formula  space group  system  functional  remark  result  experimental value
WPt  P4/nmm  -  MS-PBEl  -  formation energy -0.22 eV per atom  -
HfZrCN  Pmn21, #31  -  PBEsol  -  density of states within about 0.2 eV of the Fermi level 0.234 states/eV per atom; shear modulus (Hill average) 145.1 GPa; Young's modulus (Hill average) 360.4 GPa; Poisson's ratio (Hill average) 0.242; longitudinal speed of sound in a polycrystal 6.621 km/s; transverse speed of sound in a polycrystal 3.865 km/s  -
CSi5  I-4m2, #119  -  GFN1-xTB (tight binding)  -  volume 17.9 Å³ per atom  -
diphosphorus triselenide  P21/m, #11  -  PBEsol  -  mean distance from the P site to its 6 nearest neighbours 2.625 Å  -
CaIrCuSi2  I-4m2  -  HSE06  -  bulk modulus 123 GPa  -
CsLaIn2Br6  R3, #146  -  PBEsol  -  theoretical band gap 2.46 eV  -
KNa2P  Pmmn, #59  -  HSE03  -  volume 28.2 Å³ per atom  -
Mg4RhCu  I422, #97  +2.25% shear strain between [110] and [001]  PET-OMat-S (machine-learned potential)  -  energy relative to the unstrained cell 0.855 meV/atom; shear stress 0.663 GPa  -
α-V2O5  Pmmn  +4.5% uniaxial strain along [010]  PBE0  -  theoretical smallest direct gap 4.412 eV  unstrained V2O5 (Pmmn): smallest direct gap = 2.3 eV (powder, diffuse reflectance)
Gd2ScInO  P4/mmm, #123  -  HSEsol  not the ground state  density of states within about 0.2 eV of the Fermi level 0.419 states/eV per atom; spin polarisation near the Fermi level -7.14 %; largest spin moment on one atom 7.033 μB  -
Ag4CuAl5  P-6m2  -  PBEsol  -  theoretical band gap 0.00 eV  -
Ti4WIr3  I4/mmm, #139  -  LAK  -  density of states within about 0.2 eV of the Fermi level 0.498 states/eV per atom  -
HfGe2  Cmcm  +0.75% biaxial strain in the (001) plane  PBEsol  -  density of states within about 0.2 eV of the Fermi level 0.269 states/eV per atom; energy relative to the unstrained cell 1.193 meV/atom; mean in-plane stress, positive in tension 1.460 GPa  -
SnGe  P3m1  at 3 GPa  HSE06  -  volume 27.6 Å³ per atom  -
RhLiCu4  F-43m  -  optB86b-vdW  -  volume 12.7 Å³ per atom  -
Pb2HgSnSe4  P2/m, #10  -  LDA  -  volume 25.4 Å³ per atom  -